With PET-MAD-S 1.6 (machine-learned potential), we obtain for Ba2AgAuIn [Imm2] a lowest optical phonon frequency at Γ (imaginary shown as negative) of 47.43 cm-1.

Calculations on Ac2Lu4O8IBr [I4/mmm] with HSE yield a computed E_gap of 2.89 eV.

Calculations on GaScB6N8 [Pmm2] (at 1 GPa) with HSE yield a computed lowest direct bandgap of 0.949 eV.

With HSE06+D3(BJ), we obtain for TiSOCl6 [P-1] (-3% biaxial strain in the (001) plane, other dimensions held) a computed E_gap of 3.59 eV.

With r2SCAN+rVV10, we obtain for Ge2BiSc3Te8 [Pm] a D_calc of 5.894 g/cm³, a mean distance to the closest neighbouring atom of 2.877 Å, a unit-cell edge length a of 7.211 Å, a unit-cell parameter b of 4.134 Å, a cell length c of 14.47 Å and a cell angle beta (conventional cell) of 99.45 deg.

With r²SCAN, we obtain for Li7Mg5Ni4Ag2 [Cm] (-1% biaxial strain in the (001) plane) a density of states within about 0.4 eV of the Fermi energy of 0.391 states/eV per atom, a total energy per atom referenced to zero strain of 1.022 meV per atom and a ⟨σ∥⟩ (tension positive) of -1.076 GPa.

Calculations on Mn2GeSe4 [I-42m] (-0.8% uniaxial strain along [001]) with r²SCAN (remark: doubtful: it relaxed to a cell whose proportions differ from the given one's by over 8%) yield an average volume per atom of 26.4 Å3/atom. Experiment gives unstrained Mn2GeSe4 (Pnma) a volume of 23.35 Å³/atom (diffraction).

Calculations on Nb2TiMo [P4/mmm] with DFT-LDA yield an average volume per atom of 16.1 Å3/atom.

With rVV10, we obtain for CTe2 [Pbcn] (at 2 GPa) a density of states within about 0.4 eV of the Fermi energy of 0.391 states/eV per atom.

With PET-OMat-S (machine-learned potential), we obtain for AgSnBi [Fddd] an average volume per atom of 26.0 Å3/atom.

Calculations on HfTi2PdNi3P4 [Pm] with PBEsol+DMFT yield a highest long-lived on-site d-electron moment in the paramagnetic (PM) phase of 0.091 μB, a largest instantaneous d-shell magnetic moment of 1.608 μB and a ratio of the quasiparticle effective mass to the band mass of 1.164.

Calculations on Sr2PbO4 [Cmce] with PBEsol+D3(BJ) yield an E_f of -2.32 eV atom⁻¹. Experimentally, Sr2PbO4 (Pbam) has a formation enthalpy of -1565 kJ/mol (powder, 298.15 K, isoperibol solution calorimetry in 6M HCl).

Calculations on In5GaAs3Sb3 [Pmm2] (+1.5% biaxial strain in the (100) plane, other dimensions held) with r²SCAN yield a computed E_gap of 0.00 eV.

With HSE, we obtain for MgLaIrGe2 [I-4m2] (+3.6% uniaxial strain along [001], other dimensions held) a computed E_gap of 0.00 eV.

Calculations on V4Pd3Pt [Fmm2] with MACE-MPA-0 (machine-learned potential) yield a Hill-averaged shear modulus GH of 56.23 GPa, a VRH Young's modulus of 151.9 GPa, a Poisson's ratio from the Hill-averaged bulk and shear moduli of 0.351, a longitudinal wave velocity of the polycrystalline aggregate of 4.840 km s⁻¹, an isotropic aggregate VS of 2.320 km s⁻¹ and a Debye temperature from elastic constants of 320.2 K.

Calculations on K2PuCl6 [C2/m] with PBEsol+U+D4 (remark: doubtful) yield a hole effective mass mh* harmonically averaged over directions of 2.059 m₀.

With PET-OMat-S (machine-learned potential), we obtain for Ti2VAu [P4/mmm] an average volume per atom of 16.0 Å3/atom.

With r2SCAN+rVV10+SOC, we obtain for BePb4S3Se2 [I4/mmm] a computed E_gap of 0.92 eV.

Calculations on MnZn12 [Im-3] (on the lattice of MnAl12) with DFT-LDA yield a density of states within about 0.4 eV of the Fermi energy of 0.437 states/eV per atom, a spin polarization around the Fermi energy of -10.06 % and a max. atomic spin moment ms of 2.695 μB.

With SevenNet-l3i5 (machine-learned potential), we obtain for Al2GeO [I-42d] a lowest optical phonon frequency at Γ (imaginary shown as negative) of 97.87 cm-1.

With PET-OMAD-S (machine-learned potential), we obtain for Co3Si [P63/mmc] (+1% uniaxial strain along [0001]) a total energy per atom referenced to zero strain of 1.269 meV per atom and a uniaxial tensile stress (negative in compression) of 3.991 GPa.

Calculations on YRuPO [P4/nmm] (+0.5% biaxial strain in the (001) plane) with HSE yield a computed E_gap of 0.00 eV.

Calculations on Sn6H18F2N2Pd [C2/m] with rVV10 yield an average volume per atom of 15.1 Å3/atom.

Calculations on TiSiC2 [P63mc] with HSE03 yield a computed E_gap of 1.77 eV.

With HSE, we obtain for LiY2RuO6 [P21/c] a computed E_gap of 2.28 eV.

With AM05, we obtain for NbMo [Pm-3m] (-3% uniaxial strain along [110]) an average volume per atom of 16.1 Å3/atom.

Calculations on MnTe5F [P-1] with r2SCAN+rVV10 (remark: doubtful: it includes the strain energy of another functional's geometry) yield an E_f of -0.57 eV atom⁻¹.

With rVV10, we obtain for CH6F6N3As [R-3m] (remark: without LO-TO splitting) an ω_max(Γ) of 3568 cm-1.

With DD-RSH-CAM, we obtain for C5H4N2O2 [P21/m] (-3% uniaxial strain along [010], other dimensions held) a computed lowest direct bandgap of 6.502 eV.

With HSE, we obtain for Ba3GeS4 [P4/mmm] (remark: doubtful: the k-mesh, or the interpolation on it, may be too coarse) an extinction coefficient at 589 nm of 0.067.

Calculations on TaTiSi4 [P2/c] with r2SCAN+SOC yield a density of states within about 0.4 eV of the Fermi energy of 0.270 states/eV per atom.

With GGA-PBEsol, we obtain for CaK2Se2 [P-3m1] (+0.8% biaxial strain in the (10-10) plane) (remark: doubtful) a hole effective mass mh* harmonically averaged over directions of 2.310 m₀.